## TlO4F (F-43m)
GGA-PBE results
enthalpy of formation: 1.05 eV atom⁻¹

## Sn6O (P-31m)
GGA-PBEsol results
cell volume per atom: 23.5 A^3/atom

## HfZn2Al (P4/mmm)
DFT-LDA results
cell volume per atom: 15.4 A^3/atom

## InGa3Al2N6 (P3m1), +2.4% (0001) biaxial strain, out-of-plane dimension fixed
GGA-PBE results
effective mass of electrons: 0.16 m0

## LiAsO3 (R-3c), +1% isotropic strain within the (0001) plane
RPBE results
effective mass of electrons: 0.45 m0

## brookite TiO2 (Pbca), +2.4% biaxial strain in the (001) plane
GGA-PBEsol results
first-shell O bond distance (max.): 2.047 angstrom
strain along the (001) plane normal: -2.413 %

## IrP3 (Im-3), on the lattice of IrAs3
r2SCAN meta-GGA results
Hill-averaged Poisson ratio: 0.050
longitudinal acoustic velocity (polycrystalline average): 5.672 km/s
speed of sound (shear waves, polycrystal): 3.905 km/s
Θ_D (elastic): 471.8 K

## B2 ZnTi
GGA-PBEsol results
density: 6.302 g/cc
average nearest-neighbor distance: 2.686 angstrom
unit-cell edge length a: 3.102 angstrom
Ti-site bond length averaged over the 8 nearest neighbours: 2.686 angstrom
measured: a = 3.146 Å (B2 (CsCl type))

## In2GaBAs4 (Pm)
SevenNet-0 (machine-learned potential) results
Θ_D (elastic): 221.0 K

## La2NiZrO6 (P4/mmm)
GGA-PBEsol results
enthalpy of formation: -2.83 eV atom⁻¹

## tetragonal SrTiO3, -1% strain applied along the [001] axis
rigid-ion Morse (force field) results
remark: doubtful: the result may have an error that comes from the set-up or the analysis; without LO-TO splitting
maximum zone-center phonon frequency (no LO-TO splitting): 703 cm^-1
measured: unstrained SrTiO3 (cubic perovskite, Pm-3m): highest zone-centre phonon = 546 cm⁻¹ (earlier experimental reports)

## Eu2Hg6Al3 (R-3c)
PBE+U results
largest single-site spin moment (m_max): 6.750 μ_B

## Hg2PbSe2Te (Immm)
PET-MAD-S 1.6 (machine-learned potential) results
cell volume per atom: 27.7 A^3/atom

## Mg6ZnS7 (R-3m), +1% strain applied along the [0001] axis
PET-OMat-S+D3(BJ) (machine-learned potential) results
total energy per atom referenced to zero strain: 0.655 meV per atom
tension-positive uniaxial stress: 1.292 GPa

## Mn2PtNi (Pmmm)
GGA-PBEsol results
magnetic moment per atom: 2.16 μB per atom

## Sc2Au2O3Se3 (C2), -0.5% strain applied along the [100] axis
GGA-PBEsol results
total energy per atom referenced to zero strain: 0.176 meV per atom
tension-positive uniaxial stress: -0.659 GPa